First-principles data

In experiments on undoped BN (P-6m2), the optical gap is 6.04 eV (deep-UV cryogenic micro-photoluminescence of the exciton). When carbon on the nitrogen site (site 2 of 2) in BN (space group P-6m2) (substitution level 1/18) is calculated with HSE06@PBE, the theoretical widest gap in the density of states around EF is 3.009 eV, the theoretical E_LUMO − E_HOMO is 1.691 eV, the net spin magnetization integrated over the cell is 1 Bohr magnetons and the highest spin magnetic moment among all atomic sites is 0.181 Bohr magnetons.

When a neutral vacant tungsten site in cubic Na2WO4 (cell size N_atoms = 56) is calculated with HSE, the theoretical widest gap in the density of states around EF is 3.352 eV, the theoretical E_LUMO − E_HOMO is 3.352 eV, the net spin magnetization integrated over the cell is 6 Bohr magnetons and the highest spin magnetic moment among all atomic sites is 1.282 Bohr magnetons.

We ran GGA-PBE on a neutral vacant manganese site in LiNbO3-type TiMnO3 (cell size N_atoms = 40) and found that its theoretical widest gap in the density of states around EF is 0.255 eV and its theoretical E_LUMO − E_HOMO is 0.194 eV.

We ran GGA-PBE on a neutral Se vacancy (next to 2 Bi and 4 Sb) in a sheet of BiSb3Se2Te4 (20-atom cell) and found that its theoretical widest gap in the density of states around EF is 0.325 eV and its theoretical E_LUMO − E_HOMO is 0.325 eV.

When mercury on the indium site (site 1 of 5) in In5AlP3As3 (space group P3m1) (substitution level 1/15) is calculated with PW91, the theoretical widest gap in the density of states around EF is 0.285 eV and the theoretical E_LUMO − E_HOMO is 0.000 eV.

Measurements on InP (F-43m) find a band gap of 1.34 eV (zincblende, 300 K). When InP is calculated with SCAN, the theoretical widest gap in the density of states around EF is 0.937 eV and the theoretical E_LUMO − E_HOMO is 0.937 eV.

In experiments on GaAs0.4P0.6 (alloy, F-43m), the band gap is 2.1 eV (300 K). When Ga5P3As2 (space group R3m) is calculated with GGA-PBE, the theoretical widest gap in the density of states around EF is 0.852 eV and the theoretical E_LUMO − E_HOMO is 0.852 eV.

When GeSi2N4 (space group Cc) is calculated with HSE06+D3(BJ), the theoretical widest gap in the density of states around EF is 4.792 eV and the theoretical E_LUMO − E_HOMO is 4.792 eV.